According to r²SCAN, AlB3N4 in #115 (at p = 3 GPa) has a theoretical bandgap energy of 3.9 eV.
According to BLYP+SOC, IrSi2 in #140 has a theoretical bandgap energy of 0.0 eV.
According to r²SCAN, Ag3CoPd2Sc3Zn3 in #44 has a theoretical bandgap energy of 0.0 eV.
According to HISS, Ga3InPSb3 in #156 has a theoretical bandgap energy of 0.0 eV.
According to evGW@r2SCAN, Al5As2P2Sb in #160 has a theoretical bandgap energy of 1.3 eV.
At the HSE06 level, HfTe in #109 shows a theoretical bandgap energy of 0.0 eV.
According to LC-ωPBE, FLaS in #166 has a theoretical bandgap energy of 8.9 eV. Experimentally, FLaS (P4/nmm) has an optical gap of 2.8 eV (at an unstated temperature).
According to DD-r2SCANH, wurtzite BeTe has a theoretical bandgap energy of 3.2 eV. Measurements on BeTe (F-43m) find a band gap of 2.8 eV.
According to HSEsol, MgSbSr in #139 (at p = 8 GPa) has a theoretical bandgap energy of 0.0 eV.
According to HSE06+D3(BJ), HfS2SnTe2 in #156 (+3% uniaxial deformation along [11-20], cell otherwise fixed) has a theoretical bandgap energy of 0.0 eV.
According to EV93, AsGa3In2Sb4 in #44 (remark: doubtful: so small a gap may close between the k-points) has a theoretical bandgap energy of 0.0 eV.
At the r²SCAN level, GaIn2S6Sc in #6 shows a theoretical bandgap energy of 1.8 eV.
At the HISS level, Cd2Hg2ZnS5 in R3m shows a theoretical bandgap energy of 1.6 eV.
According to r²SCAN, F6NaRu in #148 (biaxial ε∥ = +0.5%, (0001) plane) has a theoretical bandgap energy of 2.1 eV.
At the HLE17 level, ordered Cd0.75Hg0.25S in #215 shows a theoretical bandgap energy of 1.7 eV.
According to SCAN, Ca2Pd in #139 has a theoretical bandgap energy of 0.0 eV.
At the LAK level, MoNbW4 in #12 (at p = 6 GPa) shows a theoretical bandgap energy of 0.0 eV.
According to PBEsol, alpha-PbO in P4/nmm has a theoretical bandgap energy of 1.2 eV. Measurements on it find a band gap of 1.9 eV (tetragonal alpha-PbO, optical measurement).
At the HSE06 level, chalcopyrite CuGaS2 in I-42d shows a theoretical bandgap energy of 2.2 eV. As measured, CuGaS2 (I-42d) has a band gap of 2.4 eV (chalcopyrite, direct).
According to PBEsol, Ac2SH4 in R-3m has a theoretical bandgap energy of 2.4 eV.
According to r2SCAN+rVV10, beta-BaHfO8P2 (biaxial ε∥ = -0.75%, (0001) plane) has a theoretical bandgap energy of 5.1 eV.
At the PBEsol level, Cd3Rh4Ti in #123 shows a theoretical bandgap energy of 0.0 eV.
According to HSE06+D3(BJ), O8PtSSe in #8 has a theoretical bandgap energy of 3.6 eV.
According to revTPSS, Y2HfP3 in I4/mmm has a theoretical bandgap energy of 0.0 eV.